DFT results

Formula & Symmetry & System & Method & Remark & Result & lab value \\
\hline
ordered Hg$_{0.6}$Zn$_{0.4}$Te & Imm2, no. 44 & - & PET-OMAD-S (machine-learned potential) & - & G$_{Hill}$ 14.43 GPa; aggregate Young's modulus Y (VRH) 38.90 GPa; Poisson's ratio (Voigt–Reuss–Hill average) 0.348; longitudinal acoustic velocity (polycrystalline average) 2.941 km s⁻¹; aggregate shear-wave velocity V$_{S}$ 1.420 km s⁻¹; θ$_{D}$ from elastic constants 150.0 K & - \\
In3GaSe2S2 & P3m1 & Sn substituting for In (site 4 of 6), 1 in 18 & DD-r2SCANH & - & calculated largest eigenvalue gap in the neighborhood of the Fermi level 0.880 eV; maximum atom-resolved spin moment 0.142 μ_B & - \\
BiSn$_{2}$In$_{4}$Co$_{4}$Sb & Pm, no. 6 & - & r2SCAN & - & average distance from Sb to its 4 nearest neighbors 2.629 Å; average distance from Bi to its 4 nearest neighbors 2.722 Å & - \\
ordered Sn$_{0.375}$Si$_{0.625}$ & P$\bar{4}$m2, no. 115 & substitutional Ga impurity at the Sn site (site 2 of 2), 1/12 substitution & LDA & doubtful: it includes the strain energy of another functional's geometry & ΔE$_{sub}$ 0.01 eV & - \\
Zn$_{4}$Cd$_{2}$S$_{3}$Se$_{3}$ & P3m1, no. 156 & substitutional Sb impurity at the S site (site 1 of 3), 1/12 substitution & r2SCAN+rVV10 & doubtful: the moment doesn't fit the electron count, so bands are partly filled on this k-mesh & total spin moment m$_{s}$ of the cell 0.556 μ_B; maximum atom-resolved spin moment 0.131 μ_B & - \\
V$_{2}$O$_{5}$ & P$\bar{1}$, no. 2 & - & HSE06 & doubtful: it relaxed to a cell whose proportions differ from the given one's by over 8% & mean atomic volume 13.6 A^3/atom & V2O5 (Pmmn): volume = 12.65 Å³/atom (diffraction) \\
Zn$_{3}$Mg$_{3}$Hg$_{2}$Cd$_{2}$Se$_{10}$ & Pm, no. 6 & - & PBEsol & - & conduction-band effective mass 0.06 m0 & - \\
Zn$_{3}$Pd & I4/mmm, no. 139 & - & PBEsol & - & a-axis lattice constant 3.773 Å; c lattice constant 15.35 Å; mass density 9.197 g/cm3; ⟨d$_{NN}$⟩ 2.668 Å; minimum nearest-neighbour distance 2.668 Å & - \\
Ga$_{3}$InRh$_{4}$Zr$_{4}$ & Imm2, no. 44 & - & LAK & - & D(E) averaged from about 0.4 eV below to about 0.4 eV above E$_{F}$ 0.617 states/eV per atom & - \\
In$_{2}$Cu$_{2}$MgS$_{5}$ & Cm, no. 8 & (010) face, slab thickness = 5.9 Å & r2SCAN & - & ⟨d$_{NN}$⟩ 2.309 Å; geometric slab thickness excluding atomic radii 4.254 Å; minimum nearest-neighbour distance 2.203 Å & - \\
MgSe & P42/mnm & As substituting for Se, 1 in 16 & optB88-vdW & doubtful: it includes the strain energy of another functional's geometry & ΔE$_{sub}$ 2.82 eV & - \\
NiPt$_{2}$Cs$_{2}$Se$_{4}$ & Fmmm, no. 69 & (110) face, slab thickness = 8.5 Å & PBEsol & - & E$_{vac}$ − E$_{F}$ 4.10 eV & - \\
SnMnSr$_{3}$O$_{7}$ & I4mm, no. 107 & - & r2SCAN+rVV10 & not the ground state & calculated band-gap energy 0.00 eV & - \\
Sn$_{2}$CdAs$_{2}$ & R$\bar{3}$m, no. 166 & (11$\bar{2}$0) face, slab thickness = 8.1 Å & optB88-vdW & - & D(E) averaged from about 0.2 eV below to about 0.2 eV above E$_{F}$ 0.295 states/eV per atom & - \\
AlAg$_{2}$Y$_{3}$ & P4/mmm, no. 123 & - & PET-OMAD-S (machine-learned potential) & - & single-crystal elastic constant C44 41.70 GPa; Poisson's ratio (Voigt–Reuss–Hill average) 0.305; longitudinal acoustic velocity (polycrystalline average) 4.120 km s⁻¹; aggregate shear-wave velocity V$_{S}$ 2.182 km s⁻¹; θ$_{D}$ from elastic constants 255.6 K & - \\
AgCu4Zn8 & C2/m & Au substituting for Zn (12-fold site), 1 in 16 & r2SCAN+SOC & - & D(E) averaged from about 0.4 eV below to about 0.4 eV above E$_{F}$ 0.231 states/eV per atom & - \\
NaLiBe2P2 & P-3m1 & - & r2SCAN & - & min. optical phonon freq. at Γ (imag. as negative) 110.1 cm⁻¹ & - \\
Ga$_{6}$P$_{2}$As$_{3}$Sb & Pm, no. 6 & substitutional Si impurity at the Ga site (next to 1 As and 3 P), 1/12 substitution & HSE06 & doubtful: it includes the strain energy of another functional's geometry & ΔE$_{sub}$ 1.86 eV & - \\
Bi$_{7}$SbO$_{4}$S$_{8}$ & I4mm, no. 107 & - & HSE06+D3(BJ) & - & onset energy of strong light absorption (abs. coeff. 10/μm) 1.861 eV; R at 589 nm 41.86 %; refractive index at 589 nm 4.474; absorption index k at 589 nm 0.905; refractive index at 193 nm 1.493; absorption index k at 193 nm 2.464 & - \\
FeLa$_{2}$MgS$_{6}$ & R$\bar{3}$, no. 148 & - & rMS-RPBEl & - & D(E) averaged from about 0.4 eV below to about 0.4 eV above E$_{F}$ 0.463 states/eV per atom; spin polarisation near the Fermi level -72.23 %; maximum atom-resolved spin moment 1.512 μ_B & - \\
RhIrLaAs$_{2}$ & P4/nmm, no. 129 & (100) face, slab thickness = 8.6 Å & r2SCAN & - & surface energy σ 1.04 J/m^2 & - \\
AlIrTiMg & F$\bar{4}$3m, no. 216 & substitutional Tl impurity at the Al site, 12.5% Tl substitution & HSE06 & - & calculated largest eigenvalue gap in the neighborhood of the Fermi level 1.523 eV; calculated energy separation between the highest filled and lowest empty states 1.523 eV & - \\
AlCo$_{8}$Ti$_{3}$ & Pmmm, no. 47 & - & r2SCAN & doubtful: it relaxed to a cell whose proportions differ from the given one's by over 8% & total magnetic moment per atom 0.44 μB per atom & - \\
CuF$_{3}$ & C2/m, no. 12 & nanosheet, number of layers: 1 & LDA & - & maximum atom-resolved spin moment 0.000 μ_B & - \\